PET-OMat (a learned potential that was trained on PBE), at its own relaxed structure and not DFT's run on LuIr2 (space group Fd-3m) finished: formation energy = -0.83 eV/atom
B3LYP run on Na2Be4(B2O5)(BO3)2 (space group P1), using the r²SCAN-relaxed structure finished: calculated least direct gap = 7.17 eV
HSE run on rocksalt SrTe finished: formation energy = -1.96 eV/atom
optB88-vdW run on hexagonal TaB2 finished: volume = 9.3 Å³/atom; vs experiment: volume = 8.81 Å³/atom (diffraction)
HSE06+D3 run on cubic CoSe2 (remark: D3 may have made this false) finished: volume = 17.3 Å³/atom; vs experiment: volume = 16.76 Å³/atom (diffraction)
PBEsol, harmonic, on the crystal relaxed again in that run on SrFe2As2 (space group I4/mmm) (remark: relaxed again to a c axis 7% shorter than its ground state's; without LO-TO splitting) finished: highest zone-center phonon frequency = 314 cm-1; vs experiment: highest zone-centre phonon = 264 cm⁻¹ (tetragonal ThCr2Si2 type, 300 K, polarized Raman scattering)
r2SCAN+rVV10 run on ZnSe finished: isotropic shear modulus = 29.8 GPa, isotropic Young's modulus = 78.0 GPa, isotropic Poisson's ratio = 0.309, elastic constant C11 = 92.2 GPa, elastic constant C12 = 55.8 GPa, elastic constant C13 = 55.8 GPa; vs experiment: shear modulus = 29.1 GPa, Young's modulus = 70 GPa, Poisson's ratio = 0.298 (isotropic average of measured elastic constants), C11 = 85 GPa (cubic, single crystal, 298 K), C12 = 50.2 GPa (cubic, single crystal, 298 K)
vdW-DF-cx run on La2O2Te (space group I4/mmm) finished: volume = 21.7 Å³/atom; vs experiment: volume = 22.26 Å³/atom (diffraction)
PBE0 run on HoNiSb (space group F-43m), using the r²SCAN-relaxed structure (remark: 4f levels left out) finished: calculated band gap = 1.03 eV; vs experiment: band gap = 0.15 eV (thermal activation gap)
vdW-DF3-opt2 run on pyrite-type SiP2 finished: volume = 15.7 Å³/atom; vs experiment: volume = 15.36 Å³/atom (diffraction)
r2SCAN+rVV10 run on CoP2 (space group P21/c) finished: formation energy = -0.54 eV/atom
BEEF-vdW run on HoIr (space group Pm-3m) finished: formation energy = -0.89 eV/atom; vs experiment: formation enthalpy = -161 kJ/mol (298 K, high temperature calorimetry)
optB86b-vdW run on KEuSiS4 (space group P21) finished: spin moment of Eu = 6.38 μB
B3LYP run on Cs2TeI6 (space group Fm-3m) finished: calculated band gap = 2.58 eV; vs experiment: band gap = 1.5 eV (powder, 300 K, UV-vis absorption)
LAK run on γ-CuI (space group F-43m) finished: bulk modulus = 38 GPa; vs experiment: bulk modulus = 35.5 GPa
B3LYP run on MnBr2 (space group P-3m1) (remark: it relaxed far from the starting structure) finished: volume = 49.5 Å³/atom